Simulation summary

Calculations on Ni2FeSi (P4/mmm, #123) with r2SCAN yield an enthalpy of formation of -0.32 eV atom⁻¹.
Calculations on BaGeN2 (Cmce) with r2SCAN yield a conduction-band effective mass of 0.36 m0.
With r2SCAN+rVV10, we obtain for alpha-GeTe (R3m) (no spin) a mass per unit volume of 6.12 g/cm3 and a cohesive energy Ec of 3.33 eV atom⁻¹. When GeTe (R3m) is measured, the cohesive energy is 589 kJ/mol, or 3.05 eV per atom (heats of formation). When GeTe (rhombohedral, low-temperature, R3m) is measured, the density is 6.29 g/cm³ (x-ray density).
Calculations on sodium hexafluoroyttrate (P-1, #2) with r2SCAN yield a total magnetic moment per atom of 0.00 μ_B/atom.
With a calculation of effective masses (r2SCAN on HSE06's structure, without spin-orbit coupling), we obtain for Ba2CdWO6 (C2/m, #12) a ⟨mh*⟩ (r²SCAN) of 1.00 m0, a conduction-band density of states effective mass of 3.13 m0, a m*e along the lightest axis of 1.86 m0, an electron effective mass in the heaviest direction of 2.20 m0, an energy separation to the next conduction band at the CBM of 0.53 eV and a m*_DOS,h of 6.92 m0.
With PBEsol, we obtain for BaSn3 (P6_3/mmc, #194) a mass per unit volume of 6.74 g/cm3 and a D(EF) of 0.44 per eV per atom.
Calculations on TlBiS2 (R3m) (gap: HSE06, wavelength: 589, thickness: 500) with r2SCAN+rVV10 yield a calculated EP at the smallest direct gap of 1.09 eV.
With G0W0 from r2SCAN (with r2SCAN's spin-orbit coupling added), we obtain for NaNbS3 (Pna2_1, #33) a calculated smallest direct gap from G0W0 with spin-orbit coupling of 1.31 eV and a calculated direct QP gap minus fundamental QP gap (G_0W_0, SOC included) of 0.00 eV.
With r2SCAN with spin-orbit coupling, we obtain for K2HgSn (Cmcm, #63) an E_inv (r2SCAN, negative for inverted bands) of 0.37 eV.
With HSE06, we obtain for LiPH2S2 (C2/m, #12) a calculated minimum direct band gap of 3.62 eV.
With r2SCAN+rVV10, we obtain for hexagonal zinc indium sulfide (P3m1, #156) (remark: or more) an effective hole mass mh* along the direction of largest mass of 50 m0.
Calculations on Ho2VO4(PO4) (I-4m2) with r2SCAN yield a mass per unit volume of 6.00 g/cm3 and an energy relative to the most stable decomposition products of 7 meV atom⁻¹.
With r2SCAN, we obtain for SrThAs2 (R-3m, #166) (remark: without LO-TO splitting) a highest optical phonon frequency at Γ of 174 1/cm.
Calculations on TbCrSe3 (Pnma, #62) with r2SCAN yield an average volume per atom of 21.6 Å³ per atom.
Calculations on PbBrCl3 (P-1) with DD-RSH-CAM with spin-orbit coupling yield a calculated VBM–CBM gap of 4.01 eV.
With r2SCAN, we obtain for Sc2ZrB4S (P-6m2, #187) an average volume per atom of 11.9 Å³ per atom.
Calculations on K2Sr2Pd (P-3m1) with r2SCAN+rVV10 yield an average volume per atom of 51.0 Å³ per atom.
Calculations on MgCdS2 (R-3m) with a calculation of effective masses (r2SCAN on HSE06's structure, without spin-orbit coupling) yield an average hole effective mass of 1.14 m0, a conduction-band density of states effective mass of 0.67 m0, a m*e along the lightest axis of 0.29 m0, an electron effective mass in the heaviest direction of 0.32 m0, an energy separation to the next conduction band at the CBM of 2.61 eV and a m*_DOS,h of 4.39 m0.
Calculations on SrS4O13 (C2/c, #15) with r2SCAN+rVV10 yield a frequency of the lowest-lying optical mode of 28 1/cm, a highest phonon frequency at Γ with the non-analytical term correction of 1437 1/cm, a total bandwidth of hyperbolic dispersion of 457 1/cm and a frequency of the softest polar mode of 66 1/cm.
Calculations on LaLuAl2O6 (Pmn2_1, #31) with r2SCAN yield a shear modulus of 121 GPa and a Young's modulus of 304 GPa.
With r2SCAN+rVV10, we obtain for Ca2H2(CN2) (P-3m1) a mass per unit volume of 2.11 g/cm3.
With r2SCAN with spin-orbit coupling, we obtain for Na4HgBi2 (R-3m, #166) a band gap calculated with r2SCAN including spin-orbit coupling of 0.00 eV.
With r2SCAN, we obtain for NaAlSi3O8 (P-4) an average volume per atom of 13.9 Å³ per atom. In experiments on NaAlSi3O8 (P-1), the volume is 12.77 Å³/atom (diffraction).
Calculations on Ge7SiAs8Se8 (Fdd2, #43) with HSE06 yield a calculated VBM–CBM gap of 2.20 eV.
With r2SCAN+rVV10, we obtain for AgGeSbTe3 (P3m1, #156) an enthalpy of formation of -0.07 eV atom⁻¹.
Calculations on NaZn2ScO4 (R-3m, #166) with HSE06 yield an enthalpy of formation of -2.24 eV atom⁻¹.
Calculations on Ge(NH2)2 (Cmc21) with r2SCAN+rVV10 yield an average volume per atom of 9.4 Å³ per atom.
With DD-r2SCANH with spin-orbit coupling, we obtain for KGeBr3 (R3c) a bandgap difference (lowest direct − fundamental, DD-r2SCANH) of 0.00 eV.
Calculations on ScMoO4 (C2/m) with r2SCAN+rVV10 yield an enthalpy of formation of -2.86 eV atom⁻¹.
With r2SCAN, we obtain for La2ThO4Te (P4/nmm, #129) an average volume per atom of 19.4 Å³ per atom.
With isotropic Eliashberg theory in PBEsol, we obtain for RbAgF3 (I4/mcm) an isotropic Eliashberg Tc of 0.5 K.
Calculations on RbAlSiTe4 (Ama2, #40) with r2SCAN yield a r2SCAN-calculated ε_inf of 5.42.